Crystal  Symmetry  Case  Method  Remark  Top optical phonon [cm⁻¹]  observed
GaAl<sub>2</sub>Sb<sub>3</sub>  P3m1, #156  -  GGA-PBEsol  without LO-TO splitting  322  -
ZrTi<sub>3</sub>Si<sub>4</sub>  Pmmm, #47  -  GGA-PBEsol  without LO-TO splitting  388  -
ZrTiN<sub>2</sub>  P4/mmm, #123  pressure: 1.5 GPa  PET-OMAD-S (machine-learned potential)  without LO-TO splitting  584  -
HfSi  Cmmm  -  optB88-vdW  without LO-TO splitting  313  -
corundum-type indium sulfide  -  (0001)-plane biaxial strain: +2.4%, cell clamped out of plane  MACE-MPA-0 (machine-learned potential)  without LO-TO splitting  281  unstrained In2S3 (tetragonal defect spinel, I41/amd): highest zone-centre phonon 367 cm⁻¹ (Raman scattering)
γ′-TiCo<sub>3</sub>  -  -  EAM (force field)  without LO-TO splitting  328  -
PbCaF4  R-3m  -  PBE+D3(BJ)  without LO-TO splitting  313  -
RuNbO<sub>4</sub>  Cmmm, #65  -  PET-OMat-S (machine-learned potential)  without LO-TO splitting  643  -
NaTl-type LiCd  -  -  GGA-PBE  without LO-TO splitting  315  -
AgTlSe<sub>2</sub>  I-4m2, #119  -  SevenNet-l3i5 (machine-learned potential)  doubtful: it relaxed to a cell whose proportions differ from the given one's by over 8%; without LO-TO splitting  156  -
InSbSe<sub>2</sub>Te  R3m, #160  -  LDA  without LO-TO splitting  189  -
Zr3Si3N8  P-6  on the lattice of Ge3Si3N8  GGA-PBEsol  without LO-TO splitting  1057  -